Simulation summary

CdAlSbS [R3m], (11-20) surface, ending in CdAlSbS over CdAlSbS by r2SCAN+rVV10 → tensile surface stress τ averaged over in-plane directions 0.3 N/m
chalcopyrite cadmium silicon arsenide, Va_Si center, in the growth that favours it most by r2SCAN with HSE06 band edges (remark: further charges may be stable) → formation energy (charge -3, Fermi level at VBM) 5.04 eV, formation energy (charge -4, Fermi level at VBM) 6.37 eV
BaAl2GeSi [I4/mmm], random alloy by DFT-r2SCAN → formation enthalpy -0.42 eV/atom
Be2SnSiAs4 [I-4], Cr on Sn's site, in the growth that favours it most by r2SCAN with HSE06 band edges → formation energy (charge 0, Fermi level at VBM) 1.26 eV, formation energy (charge -1, Fermi level at VBM) 1.95 eV, formation energy (charge -2, Fermi level at VBM) 3.27 eV
güggenite (Cu2MgO3) by DFT-r2SCAN → atomic volume 10.0 Å^3/atom; vs experiment: volume 9.94 Å³/atom (diffraction)
LaNi2AsN(010) surface [Cmcm, #63], La-terminated, with 2 N beneath by DFT-r2SCAN → electron work function 1.92 eV
alpha-quartz SiO2 [P3221], Hf on Si's site next to a vacancy of Si by DFT-HSE06 (remark: the host may rearrange around Hf_Si–v_Si(-1); Hf_Si–v_Si(-4) can rearrange into a lower defect; Hf_Si–v_Si(-4) has rearranged away from the named sites; Hf_Si–v_Si(-4) may not be converged; Hf_Si–v_Si can rearrange into a lower defect) → (−4/−1) CTL above the VBM 5.90 eV, (−4/−1) CTL below the CBM 1.88 eV
YZnPO [R-3m, #166], Y_Zn center by r2SCAN with HSE06 band edges → unpaired-electron count n_unp at a net charge of +1 0.00, unpaired-electron count n_unp at a net charge of 0 1, unpaired-electron count n_unp at a net charge of -1 0.00, unpaired-electron count n_unp at a net charge of -2 1